First-principles data

tetragonal MoTiN [No. 109], -0.8% biaxial strain in the (001) plane by PBE => density of states within about 0.2 eV of the Fermi level 0.902 states/eV per atom, energy relative to the unstrained cell 2.089 meV/atom, mean in-plane stress, positive in tension -3.123 GPa
orthorhombic ordered MoSe1.5Te0.5 [No. 25], -2.25% biaxial strain in the (010) plane, other dimensions held by MACE-MPA-0+D3(BJ) (machine-learned potential) => energy relative to the unstrained cell 13.44 meV/atom, mean in-plane stress, positive in tension -4.680 GPa
monoclinic GeSi11 [No. 8] by MACE-MPA-0 (machine-learned potential) (remark: without LO-TO splitting) => highest zone-center phonon frequency 413 cm-1
rhombohedral BiSbTe3 [No. 160], +3% shear strain between [11-20] and [1-100] by HSE03 => calculated band gap 0.21 eV
zinc-blende CdSe [No. 216], +0.5% uniaxial strain along [110] by rVV10 => energy relative to the unstrained cell 0.057 meV/atom, uniaxial stress, positive in tension 0.187 GPa
beta-FeB [No. 62], -1.2% biaxial strain in the (001) plane by PBE => longest distance from B to its first shell of neighbours 1.783 Å, strain normal to the (001) plane 0.991 %
hexagonal La2O3 [No. 191], started as P-62m by PBE (remark: without LO-TO splitting) => highest zone-center phonon frequency 554 cm-1; vs observed: La2O3 (P-3m1): highest zone-centre phonon 408 cm⁻¹ (single crystal, Raman spectroscopy)
CaLaPd4Ge4 [C2/m], -1.5% uniaxial strain along [010] by PBE => calculated band gap 0.00 eV
cubic TlCl [No. 221] by PBE => volume 29.4 Å³/atom; vs observed: volume 29.68 Å³/atom (diffraction)
trigonal CuPdCo [No. 164], +1.5% biaxial strain in the (0001) plane by PW91 => net magnetic moment 0.64 μB/atom
ilmenite TiFeO3 [No. 148] by PBE => net magnetic moment 0.80 μB/atom
RbScFeN2 [P-4m2] by PBE (remark: not the ground state) => density 3.665 g/cm³, mean distance to the nearest neighbour 2.289 Å, lattice constant a 3.885 Å, lattice constant c 6.433 Å, mean distance from the Fe site to its 4 nearest neighbours 2.070 Å
cubic LiGa3 [No. 221] by r²SCAN => density of states within about 0.2 eV of the Fermi level 0.314 states/eV per atom
tetragonal Bi2ZrZn4As2 [No. 123] by r²SCAN+SOC => density of states within about 0.2 eV of the Fermi level 0.323 states/eV per atom
HfSiO4 [P-6m2] by TPSS => calculated smallest direct gap 5.160 eV
cubic K2SeBr6 [No. 225], +2% uniaxial strain along [111], other dimensions held by r²SCAN (remark: doubtful) => mean electron effective mass 0.38 m_e